Within r²SCAN, Pt3 Sr1 [R3̄m] is found to have a unscreened plasma energy of free electrons of 3.33 eV, a least unscreened plasma energy over polarisations of 2.32 eV, a plasmonic quality −ε1/ε2 at 633 nm of 0.37, a sunlight absorbed by an opaque piece of 37 %, a daylight through a 10 nm film of 22 % and a width of hyperbolic range of 0.00 eV.
Within r²SCAN+U, Bi1 Ni1 O8 V2 [P3̄m1] is found to have a hole mass (in the ab plane) of 17 m_e and a hole mass (along c) of 1.8 m_e.
Within r²SCAN, Sr2LaSbO6 [R-3] is found to have a distance to the next valence band of 0.06 eV.
Within r²SCAN+rVV10 shifted to the HSE06 gap, C8H4O8Pb2 [P-1] is found to have a refractive index at long wavelengths of 1.88, an electronic permittivity of 3.52, a refractive index at 589 nm of 1.91, a birefringence at long wavelengths of 0.089, a birefringence at 589 nm of 0.095 and a Abbe number of 34.
C₈H₁₀Li₄O₁₃ [C222₁] was studied in r²SCAN+rVV10, where its nearest neighbours (H–O) equals 0.99 Å, its nearest neighbours (H–C) equals 1.10 Å, its nearest neighbours (C–O) equals 1.26 Å and its nearest neighbours (Li–O) equals 1.91 Å.
Within r²SCAN, Ag2 Mn1 O6 Tl2 [C2/m] is found to have a volume of 15.3 Å³/atom.
Measurements on Na4 O16 Th1 W4 (I41/a) find a volume of 15.48 Å³/atom (100 K, diffraction). Na4 O16 Th1 W4 [I4₁/a] was studied in r²SCAN, where its volume equals 15.6 Å³/atom.
Within r²SCAN, Ca1 Cu1 O8 W2 [P1̄] is found to have a volume of 12.6 Å³/atom.
Within r²SCAN+rVV10, Br8 K1 La2 Li1 [P2/m] is found to have a formation energy of -2.06 eV/atom.
La1 Mg1 Pt1 [P6̄2m] was studied in r²SCAN, where its resistivity times mean free path along worst axis equals 23.2 ×10⁻¹⁶ Ω m².
Ag1 Ir1 O6 Sr2 [P1̄] was studied in r²SCAN shifted to the HSE06 gap, where its refractive index at 589 nm (at 23° from c) equals 2.76, its refractive index at 589 nm (at 42° from a) equals 2.88 and its refractive index at 589 nm (at 28° from b) equals 2.97.
Within r²SCAN+U+rVV10, C3 Cl7 Mo1 O1 S2 [Pc] is found to have a nearest neighbours (C–C) of 1.39 Å, a nearest neighbours (Mo–O) of 1.65 Å, a nearest neighbours (C–Cl) of 1.68 Å, a nearest neighbours (C–S) of 1.70 Å and a nearest neighbours (Mo–Cl) of 2.35 Å.
Bi2 Co1 O6 Ti1 [R3] was studied in r²SCAN+U, where its largest spin moment within a sphere equals 2.58 μB.
Within r²SCAN, Y4Pt3Au [Pmm2] is found to have a colour CIELAB (L*) of 71, a colour CIELAB (a*) of 0.00, a colour CIELAB (b*) of -3 and a colour CIELAB (C*) of 3.
Cr1 Ga2 Rh4 Y1 [P4/mmm] was studied in r²SCAN, where its electrons per atom (filled shells, Ga 4s) equals 1.1, its band centre from the Fermi level (filled shells, Ga 4s) equals -7.05 eV, its electrons per atom (filled shells, Ga 4p) equals 2.2 and its band centre from the Fermi level (filled shells, Ga 4p) equals -3.53 eV.
Within r²SCAN+U, Ba2 Co2 F11 Y1 [P3₂] is found to have an electrons per atom (filled shells, F 2p) of 5.7 and a band centre from the valence band top (filled shells, F 2p) of -3.51 eV.
Within r²SCAN, Ru5IrGa6 [Immm] is found to have a resistivity times mean free path along worst axis of 7.97 ×10⁻¹⁶ Ω m².
ordered In₀.₂₅Ga₀.₇₅ [Cmcm] was studied in r²SCAN, where its formation energy equals 0.07 eV/atom.
Within r²SCAN shifted to the HSE06 gap, CuC₂N₈·H₂O [C2/c] is found to have a refractive index at long wavelengths of 1.74, an electronic permittivity of 3.03, a refractive index at 589 nm of 1.77, a birefringence at long wavelengths of 0.231, a birefringence at 589 nm of 0.243 and a Abbe number of 41.
Au6 Ca5 Zn1 [Immm] was studied in r²SCAN, where its electrons per atom (filled shells, Au 5d) equals 9.8, its band centre from the Fermi level (filled shells, Au 5d) equals -4.74 eV, its electrons per atom (filled shells, Zn 3d) equals 10 and its band centre from the Fermi level (filled shells, Zn 3d) equals -7.45 eV.
Co4 Cu1 Sc1 [F4̄3m] was studied in r²SCAN, where its plasma frequency equals 4.44 eV, its rms Fermi velocity equals 3.63 ×10⁵ m/s, its resistivity times mean free path equals 10.7 ×10⁻¹⁶ Ω m² and its spin polarisation of current equals 30 %.
Within r²SCAN with spin–orbit coupling, Ba2Sc2O5 [Pbam] is found to have a r2SCAN gap with the coupling of 3.13 eV.
Within r²SCAN, Ag5 O4 Si1 [Pnnm] is found to have an energy above hull of 8 meV/atom, a cohesive energy of 4.04 eV/atom and a density of 7.40 g/cm³.
Within r²SCAN, Lu4 O12 Zr3 [P1̄] is found to have a gap slope with pressure of -1.7 meV/GPa, a computed gap slope with log volume of 0.31 eV, a computed least direct gap slope with log volume of 0.19 eV and a hydrostatic bulk modulus of 180 GPa.
Within r²SCAN, As2 H4 N1 O7 Sc1 [P2₁/c] is found to have an electron effective mass of 0.63 m_e.
Within r²SCAN, B1 Cs1 Np1 S4 [P2₁/m] is found to have a mean Bader charge (Cs) of 0.84 e, a mean Bader charge (Np) of 2.07 e, a mean Bader charge (B) of 1.60 e and a mean Bader charge (S) of -1.13 e.
Sn4 Y1 Zr6 [R3̄m] was studied in r²SCAN, where its electrons per atom (filled shells, Sn 5p) equals 3.0 and its band centre from the Fermi level (filled shells, Sn 5p) equals -2.43 eV.
Within r²SCAN+rVV10, Rb2Ag2GeSe4 [Fddd] is found to have a formation energy of -0.74 eV/atom.
CuNiS2 [I-42d] was studied in r²SCAN, where its field gradient Vzz (Cu) equals 1.63 ×10²¹ V/m², its field gradient's asymmetry (Cu) equals 0.00, its quadrupole coupling size (Cu) equals 8.67 MHz, its highest NQR line (Cu) equals 4.33 MHz, its field gradient Vzz (Ni) equals -0.44 ×10²¹ V/m² and its field gradient's asymmetry (Ni) equals 0.00.
Within r²SCAN, ordered Zr₁.₅Ti₀.₅Cu [P4/mmm] is found to have a magnetisation of 0.11 T and a spin polarisation at Fermi level of -7 %.
Within r²SCAN, Al1 Ga2 Pd1 Pt2 Zr3 [Amm2] is found to have a reflectance (450 nm) of 50 %, a reflectance (550 nm) of 58 %, a reflectance (633 nm) of 56 % and a reflectance (650 nm) of 55 %.
Within r²SCAN+rVV10, HfBi [Pmmn] is found to have an interband ε2 (0.5 eV) of 25, an interband ε2 (0.75 eV) of 17, an interband ε2 (1 eV) of 11, an interband ε2 (1.25 eV) of 9.7, an interband ε2 (1.5 eV) of 11 and an interband ε2 (2 eV) of 15.